{"formula": "α-GaLiO2", "xc": "r²SCAN", "high-frequency relative permittivity": 3.46, "ionic dielectric constant": 11.8, "refractive index": 1.86, "double refraction": 0.148, "normal-incidence reflectance below the band gap": 0.091, "electronic polarizability [Å³ per formula unit]": 3.79, "experiment": "GaLiO2 (Pna21): electronic permittivity = 2.99 (along a, spectroscopic ellipsometry), refractive index = 1.6955 (single crystal, at 2600 nm, least principal value)"}
{"formula": "Zr2N2Se", "sg": "#194", "xc": "r²SCAN", "high-frequency relative permittivity": 9.33, "ionic dielectric constant": 13.6, "refractive index": 3.06, "double refraction": 0.095, "normal-incidence reflectance below the band gap": 0.257, "electronic polarizability [Å³ per formula unit]": 13.4}
{"formula": "AlSiSe3", "sg": "#162", "xc": "HSE06", "high-frequency relative permittivity": 6.77, "refractive index": 2.60, "double refraction": 0.620, "normal-incidence reflectance below the band gap": 0.198, "electronic polarizability [Å³ per formula unit]": 17.9}
{"formula": "Ga2CaSb2O7", "sg": "#155", "xc": "r²SCAN", "high-frequency relative permittivity": 3.59, "ionic dielectric constant": 10.9, "refractive index": 1.89, "double refraction": 0.159, "normal-incidence reflectance below the band gap": 0.095, "electronic polarizability [Å³ per formula unit]": 21.0}
{"formula": "orthorhombic NbO(PO4)", "sg": "Pnma", "xc": "r²SCAN", "remark": "has imaginary modes", "high-frequency relative permittivity": 3.84, "refractive index": 1.96, "double refraction": 0.110, "normal-incidence reflectance below the band gap": 0.105, "electronic polarizability [Å³ per formula unit]": 11.9, "maximum polar-mode LO frequency ω_LO [cm^-1]": 1238}
{"formula": "SnTiCrO6", "sg": "#102", "xc": "r2SCAN+U and HSE06", "remark": "has imaginary modes", "high-frequency relative permittivity": 6.04, "refractive index": 2.46, "double refraction": 0.007, "normal-incidence reflectance below the band gap": 0.178, "electronic polarizability [Å³ per formula unit]": 14.4, "maximum polar-mode LO frequency ω_LO [cm^-1]": 822}
{"formula": "VCa2O4", "sg": "#122", "xc": "HSE06", "high-frequency relative permittivity": 3.17, "refractive index": 1.78, "double refraction": 0.081, "normal-incidence reflectance below the band gap": 0.079, "electronic polarizability [Å³ per formula unit]": 10.4}
{"formula": "IrMgSr3O6", "sg": "#167", "xc": "HSE06", "high-frequency relative permittivity": 4.21, "refractive index": 2.05, "double refraction": 0.127, "normal-incidence reflectance below the band gap": 0.119, "electronic polarizability [Å³ per formula unit]": 18.4}
{"formula": "InMg2AgS4", "sg": "#121", "xc": "r²SCAN", "high-frequency relative permittivity": 4.82, "ionic dielectric constant": 2.63, "refractive index": 2.20, "double refraction": 0.030, "normal-incidence reflectance below the band gap": 0.140, "electronic polarizability [Å³ per formula unit]": 25.3}
{"formula": "C4H6O7Sr", "sg": "#4", "xc": "r2SCAN and r2SCAN+rVV10", "high-frequency relative permittivity": 2.47, "ionic dielectric constant": 2.65, "refractive index": 1.57, "double refraction": 0.035, "normal-incidence reflectance below the band gap": 0.049, "electronic polarizability [Å³ per formula unit]": 13.8}
{"formula": "Ta4Ca5O15", "sg": "#165", "xc": "HSE06", "high-frequency relative permittivity": 4.02, "refractive index": 2.00, "double refraction": 0.104, "normal-incidence reflectance below the band gap": 0.112, "electronic polarizability [Å³ per formula unit]": 35.7}
{"formula": "baddeleyite-type TaON", "xc": "HSE06", "high-frequency relative permittivity": 7.18, "refractive index": 2.68, "double refraction": 0.251, "normal-incidence reflectance below the band gap": 0.208, "electronic polarizability [Å³ per formula unit]": 5.14}
{"formula": "BiMg2InO6", "sg": "R3", "xc": "r²SCAN", "high-frequency relative permittivity": 4.54, "ionic dielectric constant": 7.24, "refractive index": 2.13, "double refraction": 0.017, "normal-incidence reflectance below the band gap": 0.130, "electronic polarizability [Å³ per formula unit]": 15.2}
{"formula": "CrCa2AsO6", "sg": "#11", "xc": "r2SCAN+U and HSE06", "high-frequency relative permittivity": 4.21, "ionic dielectric constant": 49.5, "refractive index": 2.05, "double refraction": 0.056, "normal-incidence reflectance below the band gap": 0.119, "electronic polarizability [Å³ per formula unit]": 13.1}
{"formula": "NiCu2O3", "sg": "#59", "xc": "r2SCAN+U and HSE06", "high-frequency relative permittivity": 5.46, "ionic dielectric constant": 5.11, "refractive index": 2.34, "double refraction": 0.379, "normal-incidence reflectance below the band gap": 0.161, "electronic polarizability [Å³ per formula unit]": 8.41}
{"formula": "HoLiS2", "sg": "#166", "xc": "r²SCAN", "high-frequency relative permittivity": 5.35, "ionic dielectric constant": 13.0, "refractive index": 2.31, "double refraction": 0.206, "normal-incidence reflectance below the band gap": 0.157, "electronic polarizability [Å³ per formula unit]": 11.4}
{"formula": "KCaBe2B2O6F", "sg": "#163", "xc": "r²SCAN", "high-frequency relative permittivity": 2.57, "ionic dielectric constant": 4.26, "refractive index": 1.60, "double refraction": 0.071, "normal-incidence reflectance below the band gap": 0.054, "electronic polarizability [Å³ per formula unit]": 11.5}
{"formula": "SnPtSr2O6", "sg": "#14", "xc": "r²SCAN", "high-frequency relative permittivity": 5.82, "ionic dielectric constant": 8.59, "refractive index": 2.41, "double refraction": 0.015, "normal-incidence reflectance below the band gap": 0.171, "electronic polarizability [Å³ per formula unit]": 18.9}
{"formula": "Bi2GeO5", "sg": "Pnma", "xc": "HSE06", "high-frequency relative permittivity": 4.53, "refractive index": 2.13, "double refraction": 0.178, "normal-incidence reflectance below the band gap": 0.130, "electronic polarizability [Å³ per formula unit]": 15.5}
{"formula": "sulfospurrite (Ca5Si2O12S)", "xc": "HSE06", "high-frequency relative permittivity": 2.67, "refractive index": 1.63, "double refraction": 0.005, "normal-incidence reflectance below the band gap": 0.058, "electronic polarizability [Å³ per formula unit]": 22.8, "experiment": "refractive index = 1.638 (silicocarnotite type, at 589 nm, middle principal value)"}
{"formula": "columbite-type MgV2O6", "sg": "Pbcn", "xc": "r²SCAN", "high-frequency relative permittivity": 5.60, "ionic dielectric constant": 16.7, "refractive index": 2.37, "double refraction": 0.246, "normal-incidence reflectance below the band gap": 0.165, "electronic polarizability [Å³ per formula unit]": 13.1}
{"formula": "In3(PO4)2", "sg": "I-43d", "xc": "HSE06", "high-frequency relative permittivity": 3.58, "refractive index": 1.89, "double refraction": 0.000, "normal-incidence reflectance below the band gap": 0.095, "electronic polarizability [Å³ per formula unit]": 19.2}
{"formula": "Ca4AsNTe", "sg": "#63", "xc": "r2SCAN and r2SCAN+rVV10", "high-frequency relative permittivity": 7.03, "ionic dielectric constant": 16.8, "refractive index": 2.65, "double refraction": 0.093, "normal-incidence reflectance below the band gap": 0.205, "electronic polarizability [Å³ per formula unit]": 27.2}
{"formula": "GaLiAs2O7", "sg": "#5", "xc": "r²SCAN", "high-frequency relative permittivity": 3.25, "refractive index": 1.80, "double refraction": 0.021, "normal-incidence reflectance below the band gap": 0.082, "electronic polarizability [Å³ per formula unit]": 12.7, "maximum polar-mode LO frequency ω_LO [cm^-1]": 1013}
{"formula": "K2CuNbSe4", "sg": "Fddd", "xc": "HSE06", "high-frequency relative permittivity": 4.83, "refractive index": 2.20, "double refraction": 0.350, "normal-incidence reflectance below the band gap": 0.140, "electronic polarizability [Å³ per formula unit]": 30.4}
{"formula": "TiCu2SrS4", "sg": "#23", "xc": "r²SCAN", "remark": "has imaginary modes", "high-frequency relative permittivity": 8.21, "refractive index": 2.86, "double refraction": 0.143, "normal-incidence reflectance below the band gap": 0.233, "electronic polarizability [Å³ per formula unit]": 28.7, "maximum polar-mode LO frequency ω_LO [cm^-1]": 444}
{"formula": "CuCNH2S2", "sg": "P212121", "xc": "HSE06", "high-frequency relative permittivity": 4.62, "refractive index": 2.15, "double refraction": 0.402, "normal-incidence reflectance below the band gap": 0.133, "electronic polarizability [Å³ per formula unit]": 12.2}
{"formula": "pyrite FeS2", "sg": "#205", "xc": "HSE06", "high-frequency relative permittivity": 9.97, "refractive index": 3.16, "double refraction": 0.000, "normal-incidence reflectance below the band gap": 0.269, "electronic polarizability [Å³ per formula unit]": 7.05, "experiment": "electronic permittivity = 19.8 (298 K), refractive index = 2.6 (at 550 nm)"}
{"formula": "BiTlCs2F6", "sg": "#225", "xc": "r²SCAN", "remark": "has imaginary modes", "high-frequency relative permittivity": 2.74, "refractive index": 1.66, "double refraction": 0.000, "normal-incidence reflectance below the band gap": 0.061, "electronic polarizability [Å³ per formula unit]": 20.6, "maximum polar-mode LO frequency ω_LO [cm^-1]": 381}
{"formula": "V2Si4O11", "sg": "#2", "xc": "HSE06", "high-frequency relative permittivity": 3.04, "refractive index": 1.74, "double refraction": 0.116, "normal-incidence reflectance below the band gap": 0.074, "electronic polarizability [Å³ per formula unit]": 19.0}
{"formula": "CrMnLaCaO6", "sg": "#7", "xc": "HSE06", "high-frequency relative permittivity": 5.50, "refractive index": 2.34, "double refraction": 0.008, "normal-incidence reflectance below the band gap": 0.162, "electronic polarizability [Å³ per formula unit]": 15.9}
{"formula": "dolomite-type SrSnB2O6", "xc": "r²SCAN", "high-frequency relative permittivity": 3.01, "ionic dielectric constant": 5.90, "refractive index": 1.74, "double refraction": 0.118, "normal-incidence reflectance below the band gap": 0.072, "electronic polarizability [Å³ per formula unit]": 11.4}